{"formula": "zirconium tungsten oxide (ZrWO5)", "sg": "No. 6", "xc": "DFT (LDA)", "V/N [A^3/atom]": 13.1}
{"formula": "lead tin titanium oxide (Pb2SnTiO6)", "sg": "No. 225", "case": "at 4.5 GPa", "xc": "SevenNet-0+D3(BJ) (machine-learned potential)", "V/N [A^3/atom]": 12.7}
{"formula": "Nb4ZrC2N3", "sg": "No. 160", "case": "+0.8% biaxial strain in the (0001) plane", "xc": "PET-MAD-S 1.6 (machine-learned potential)", "V/N [A^3/atom]": 11.5}
{"formula": "ordered Mg0.4Zn0.6O", "sg": "No. 166", "case": "at 3 GPa", "xc": "rigid-ion Morse (force field)", "V/N [A^3/atom]": 9.1}
{"formula": "zinc-blende Si0.5Ge0.5", "sg": "No. 216", "xc": "MACE-MPA-0 (machine-learned potential)", "V/N [A^3/atom]": 21.7}
{"formula": "L12 MnPt3", "case": "spins ferromagnetic", "xc": "DFT-PBEsol", "V/N [A^3/atom]": 14.5, "experiment": "MnPt3 (Pm-3m): volume = 14.80 Å³/atom (diffraction)"}
{"formula": "VMoO5 (vanadyl molybdate)", "sg": "No. 107", "xc": "vdW-DF-C09", "V/N [A^3/atom]": 16.4, "experiment": "VMoO5 (P4/n): volume = 13.30 Å³/atom (diffraction)"}
{"formula": "SnCN2H5Cl3", "sg": "Amm2", "xc": "PET-OMat-S (machine-learned potential)", "V/N [A^3/atom]": 16.8}
{"formula": "iron copper silicide (FeCuSi4)", "sg": "No. 166", "xc": "PET-OMat-S (machine-learned potential)", "V/N [A^3/atom]": 13.6}
{"formula": "tungsten tin sulfide (WSnS4)", "sg": "No. 187", "xc": "optB88-vdW", "V/N [A^3/atom]": 20.5}
{"formula": "intermetallic Ag2In", "sg": "No. 8", "case": "+1.2% biaxial strain in the (001) plane", "xc": "MACE-MPA-0 (machine-learned potential)", "V/N [A^3/atom]": 19.9}
{"formula": "rutile-type zirconium(IV) oxide", "xc": "rigid-ion Morse (force field)", "V/N [A^3/atom]": 12.8, "experiment": "ZrO2 (P21/c): volume = 11.88 Å³/atom (diffraction)"}
{"formula": "Nb2CN", "sg": "No. 12", "case": "-1.5% biaxial strain in the (001) plane", "xc": "PET-OMat-S (machine-learned potential)", "V/N [A^3/atom]": 11.1}
{"formula": "ordered Ga0.875Al0.125P0.25As0.75", "sg": "No. 146", "case": "+1.2% biaxial strain in the (0001) plane", "xc": "GFN1-xTB (tight binding)", "V/N [A^3/atom]": 21.8}
{"formula": "intermetallic RuCoNi", "sg": "No. 107", "xc": "DFT-PBEsol", "V/N [A^3/atom]": 11.4}
{"formula": "PbSe (lead monoselenide)", "sg": "No. 63", "xc": "DFT (LDA)", "V/N [A^3/atom]": 27.1, "experiment": "PbSe (Fm-3m): volume = 28.71 Å³/atom (diffraction)"}